Computed values

| crystal | space group | case | method | remark | result | experiment |
|---|---|---|---|---|---|---|
| Ba<sub>3</sub>ZrSn<sub>2</sub>O<sub>9</sub> | P-3m1, no. 164 | - | SevenNet-l3i5 (machine-learned potential) | without LO-TO splitting | top zone-centre optical mode 742 cm⁻¹ | - |
| SiC | Cm | - | r2SCAN | - | ΔH<sub>f</sub> 0.4 eV/atom | SiC (phase not stated): formation enthalpy -65.3 kJ/mol (298 K) |
| t-hafnium oxide | - | -1% uniaxial strain along [001] | PBE | - | cell volume per atom 11 Å^3/atom | unstrained HfO2 (P21/c): volume 11.53 Å³/atom (diffraction) |
| AlN | Fm-3m | +3.6% shear strain between [001] and [110] | HSE06@PBE | - | calculated minimum direct band gap 6.826 eV | AlN (F-43m): smallest direct gap 5.93 eV (film, spectroscopic ellipsometry) |
| MnRuZn<sub>3</sub>Sn<sub>2</sub> | Pnma, no. 62 | - | PBE | - | largest local spin magnetic moment μ<sub>spin</sub> 2.830 Bohr magnetons | - |
| Zr2TiSe6 | P-3m1 | - | r2SCAN | doubtful: it includes the strain energy of another functional's geometry | ΔH<sub>f</sub> -1.5 eV/atom | - |
| beta-silicon nitride | - | - | PBE | doubtful: it includes the strain energy of another functional's geometry | ΔH<sub>f</sub> -1.0 eV/atom | formation enthalpy -828 kJ/mol (powder, 298.15 K, fluorine combustion calorimetry) |
| Zn<sub>3</sub>P<sub>2</sub> (zinc phosphide) | Pn-3m, no. 224 | at 4 GPa | LDA | - | density of electronic states g(E) within roughly 0.2 eV on either side of the Fermi level 0.137 states/eV per atom | - |
| ScInO3 | R32 | +1% biaxial strain in the (0001) plane | SevenNet-0 (machine-learned potential) | - | total energy per atom referenced to zero strain 2.223 meV per atom; average in-plane stress (tensile positive) 2.807 GPa | - |
| GeSi<sub>3</sub> | R3m, no. 160 | - | Tersoff (force field) | - | lowest zone-center optical phonon frequency (negative if imaginary) 144.3 cm⁻¹ | - |
| L12 NbZn<sub>3</sub> | Pm-3m, no. 221 | - | WC | - | cell volume per atom 15 Å^3/atom | volume 15.22 Å³/atom (diffraction) |
| Ga<sub>2</sub>BAs<sub>3</sub> | Imm2, no. 44 | -3% biaxial strain in the (010) plane | MACE-MPA-0 (machine-learned potential) | without LO-TO splitting | top zone-centre optical mode 391 cm⁻¹ | - |